When lanthanum niobate (No. 88) is calculated with DFT-LDA, the volume is 13.4 Å³ per atom. As measured, LaNbO4 (C2/c) has a volume of 13.85 Å³/atom (diffraction).
We ran SevenNet-l3i5 (machine-learned potential) on YCo2B2 (No. 70) and found that its volume is 12.2 Å³ per atom. Experiment gives YCo2B2 (I4/mmm) a volume of 11.84 Å³/atom (diffraction).
When diyttrium carbide electride (No. 166) is calculated with r2SCAN+D3(BJ)-ATM, the volume is 22.9 Å³ per atom. In the lab, it shows a volume of 22.71 Å³/atom (diffraction).
We ran HSE on PdPtGe (No. 186) and found that its volume is 15.8 Å³ per atom.
When CdSiAs2 (P-4m2) is calculated with GGA-PBEsol, the volume is 23.9 Å³ per atom.
We ran DFT-LDA on NiIn (No. 194) and found that its volume is 16.6 Å³ per atom.
When Sc3In3Ga2N8 (P2/m) (-1.2% biaxial strain in the (010) plane) is calculated with PET-OMat-S+D3(BJ) (machine-learned potential), the volume is 11.2 Å³ per atom.
We ran HISS on NiAs-type scandium monotelluride (No. 194) (-1% [1-100] uniaxial strain) and found that its volume is 25.3 Å³ per atom.
When Ba2OS (No. 166) is calculated with GGA-PBEsol, the volume is 25.6 Å³ per atom.
We ran PET-MAD-S 1.6 (machine-learned potential) on SrSnF6 (Fm-3m) and found that its volume is 21.0 Å³ per atom.
When CuPbAsO4 (No. 2) (biaxially strained by -1.5% in the (001) plane) is calculated with GGA-PBEsol, the volume is 14.8 Å³ per atom.
When BaSrCaMoO6 (No. 216) is calculated with GGA-PBEsol, the volume is 14.2 Å³ per atom.
We ran GGA-PBEsol on CdAlAsSe (No. 160) (biaxially strained by -1% in the (0001) plane) and found that its volume is 24.8 Å³ per atom.
When ZnAsS (No. 31) is calculated with DFT-LDA, the volume is 17.8 Å³ per atom.
We ran r²SCAN on ZrMoW2N2 (Amm2) and found that its volume is 13.2 Å³ per atom.
When SiGe (Cm) (at 3 GPa) is calculated with PET-OMAD-S (machine-learned potential), the volume is 20.5 Å³ per atom.
We ran GGA-PBEsol on MoPt2Au2 (No. 164) and found that its volume is 15.8 Å³ per atom.
We ran GGA-PBEsol on W2Nb2GeSi7 (No. 99) and found that its volume is 14.1 Å³ per atom.
We ran HSE on TiW4 (R-3m) and found that its volume is 15.7 Å³ per atom.
We ran GGA-PBEsol on TiMoPt2Al4 (No. 47) and found that its volume is 14.8 Å³ per atom.
When Mn2CoSn (No. 216) (biaxially strained by +2% in the (111) plane) is calculated with r²SCAN, the volume is 15.3 Å³ per atom.
When alpha-CO (P213) (at 1.5 GPa) is calculated with vdW-DF3-opt2, the volume is 16.6 Å³ per atom.
We ran vdW-DF3-opt2 on Cu3Al (No. 123) and found that its volume is 12.1 Å³ per atom.
When HfIn3N4 (No. 221) is calculated with TPSS, the volume is 12.9 Å³ per atom.